Simulation summary

Task: estimate the HSE06 result for a neutral Fe monovacancy in alpha-FeSO4 (36-atom simulation cell) (remark: doubtful: the result may owe much to the strain of another method's geometry).
Answer: calculated widest gap in the density of states around EF 0.863 eV and calculated electronic gap between occupied and empty levels 0.192 eV

Task: estimate the DD-PBE0 result for Te substituting for S (site 3 of 3) in Cu2HgSiS4 (Pmn21) (1 in 16).
Answer: calculated widest gap in the density of states around EF 1.402 eV and calculated electronic gap between occupied and empty levels 1.402 eV

Q: What does HISS give for delafossite AgAlO2 (R-3m)?
A: The calculated widest gap in the density of states around EF is 3.673 eV and the calculated electronic gap between occupied and empty levels is 3.673 eV.
Experiment gives it a band gap of 3.2 eV (3-layer polytype, powder, diffuse reflectance).

Task: estimate the AK13 result for CaSc2MoO6 (No. 146).
Answer: calculated widest gap in the density of states around EF 2.371 eV and calculated electronic gap between occupied and empty levels 0.000 eV

Q: What does HSE06 give for Cl replacing Te (site 5 of 7) in ordered CdSe0.125Te0.875 (No. 160) (Cl doping level: 3.57%)?
A: The calculated widest gap in the density of states around EF is 1.006 eV and the calculated electronic gap between occupied and empty levels is 0.000 eV.

Task: estimate the MS1 result for Ag2CO3 (No. 11).
Answer: calculated widest gap in the density of states around EF 0.667 eV and calculated electronic gap between occupied and empty levels 0.667 eV
Experiment gives Ag2CO3 (P21/m) a band gap of 2.5 eV (monoclinic).

Q: What does LDA give for a neutral F monovacancy in RbBiF6 (No. 148) (24-atom simulation cell)?
A: The calculated widest gap in the density of states around EF is 3.199 eV and the calculated electronic gap between occupied and empty levels is 0.432 eV.

Q: What does HSE06 give for Bi replacing P in Ag3PSe4 (No. 31) (on 1 of 4 sublattice sites)?
A: The calculated widest gap in the density of states around EF is 0.908 eV and the calculated electronic gap between occupied and empty levels is 0.675 eV.

Task: estimate the PBE0 result for a neutral P vacancy (4-fold site) in K2P3 (Fmmm) (30-atom cell).
Answer: calculated widest gap in the density of states around EF 1.411 eV, calculated electronic gap between occupied and empty levels 1.411 eV, total spin moment ms of the cell 1 μB and highest spin moment of any atom 0.138 μB

Q: What does evGW@r2SCAN give for Sr replacing Ba in LiBaAs (No. 187) (on 1 of 8 sublattice sites)?
A: The calculated widest gap in the density of states around EF is 1.383 eV and the calculated electronic gap between occupied and empty levels is 1.383 eV.

Task: estimate the r2SCANh result for RbMgBiCl6 (No. 149).
Answer: calculated widest gap in the density of states around EF 5.002 eV and calculated electronic gap between occupied and empty levels 5.002 eV

Task: estimate the r2SCAN result for a neutral Ge monovacancy in a sheet of Ge2PtS2Te2 (35-atom simulation cell).
Answer: calculated widest gap in the density of states around EF 0.374 eV and calculated electronic gap between occupied and empty levels 0.374 eV